Computed values

| Formula | Symmetry | System | Method | Remark | Result | experimental value |
|---|---|---|---|---|---|---|
| CrSb2 | Pnnm | - | BEEF-vdW | - | average volume per atom 23.9 Å³ per atom | volume = 22.59 Å³/atom (diffraction) |
| Ni2NbSn | Fm-3m | - | optB86b-vdW | - | longitudinal velocity of sound 4.99 km s⁻¹; transverse speed of sound 2.02 km s⁻¹; T_Debye 267 K | Debye temperature = 206 K (calorimetric, low-temperature specific heat) |
| C14 Al2Hf | P63/mmc, #194 | - | AM05 | - | average volume per atom 16.9 Å³ per atom | - |
| α-indium monochloride | P213, #198 | - | revPBE | it relaxed far from the starting structure | average volume per atom 39.9 Å³ per atom | volume = 29.56 Å³/atom (diffraction) |
| Mn2Nb | P63/mmc, #194 | - | GGA-PBEsol | - | average volume per atom 12.7 Å³ per atom | - |
| Heusler Pd2ZrAl | Fm-3m | - | LAK | - | lattice constant a 6.517 Å | a = 6.394 Å (polycrystal, powder X-ray diffraction) |
| NaNO2 (sodium nitrite) | Imm2, #44 | - | revPBE | - | highest phonon frequency as q → 0 including the nonanalytic term 1302 cm⁻¹ | - |
| Tl2Te (dithallium telluride) | C2/c, #15 | - | revPBE | it relaxed far from the starting structure | formation enthalpy -0.34 eV/atom | formation enthalpy = -92 kJ/mol (298 K) |
| orthorhombic perovskite NGO | - | - | PBE+D3 | the highest polar mode's | Γ-point TO mode frequency 569 cm⁻¹ | - |
| B2 ScAl | Pm-3m | - | revPBE+D3 | - | formation enthalpy -0.48 eV/atom | - |
| B4C (tetraboron carbide) | Cm, #8 | - | AM05 | - | theoretical bandgap energy 2.83 eV | B4C (rhombohedral, R-3m): band gap = 2.1 eV (298 K, listed as direct) |
| zinc-blende InP | F-43m | on the r2SCAN+rVV10 structure | DD-RSH-CAM with spin-orbit coupling | - | theoretical bandgap energy 1.42 eV | band gap = 1.3 eV (300 K) |
| ZnSO4·7H2O | P212121, #19 | - | r2SCANh | - | isotropic shear modulus 11.4 GPa; E_iso 30.1 GPa; orientation-averaged Poisson's ratio 0.317; second-order elastic constant C11 39.5 GPa; second-order elastic constant C12 22.4 GPa; second-order elastic constant C13 21.7 GPa | - |
| NbFeSb (niobium iron antimonide) | F-43m, #216 | - | PBE0 | - | formation enthalpy -0.06 eV/atom | - |
| GdFeO3 | Pnma | - | HSE | - | clamped-ion dielectric permittivity ε(∞) 5.10 | - |
| InBr (indium monobromide) | Cmcm, #63 | - | BLYP | it relaxed far from the starting structure | formation enthalpy -0.87 eV/atom | formation enthalpy = -175.3 kJ/mol (298 K) |
| Cd4P2I3 | Pbca | - | optB88-vdW | - | average volume per atom 29.6 Å³ per atom | volume = 28.83 Å³/atom (diffraction) |
| YB6 (yttrium hexaboride) | Pm-3m, #221 | - | GGA-PBE | - | bulk modulus B0 173 GPa | bulk modulus = 165.9 GPa (cubic CaB6-type, 300 K, synchrotron X-ray diffraction in diamond anvil cell) |
| Heusler InTiPd2 | - | - | optB88-vdW | - | formation enthalpy -0.57 eV/atom | - |
| AlAs (aluminium arsenide) | - | - | PBE+D3 | - | theoretical bandgap energy 1.45 eV | band gap = 2.15 eV (zincblende, 300 K, indirect) |
| HgCl (dimercury dichloride) | I4/mmm, #139 | - | r2SCAN+rVV10, harmonic | - | highest phonon frequency as q → 0 including the nonanalytic term 276 cm⁻¹ | - |
| CaIrO3 (calcium iridate) | Cmcm, #63 | - | r2SCAN+rVV10, corrected for spin-orbit coupling | - | formation enthalpy -1.97 eV/atom | - |
| scheelite calcium tungsten oxide | - | - | revTPSS | - | average volume per atom 13.1 Å³ per atom | volume = 13.03 Å³/atom (diffraction) |
| brucite (magnesium dihydroxide) | - | - | r2SCAN+rVV10 | - | isotropic shear modulus 45.6 GPa; E_iso 109 GPa; orientation-averaged Poisson's ratio 0.201; second-order elastic constant C11 177 GPa; second-order elastic constant C12 50.4 GPa; second-order elastic constant C13 17.1 GPa | shear modulus = 35.8 GPa (Brillouin elastic constants), C11 = 156.7 GPa (brucite, trigonal, single crystal, 300 K, Brillouin scattering), C12 = 44.4 GPa (brucite (CdI2-type, trigonal), single crystal, 300 K, Brillouin spectroscopy), C13 = 12 GPa (brucite, trigonal, single crystal, 300 K, Brillouin scattering) |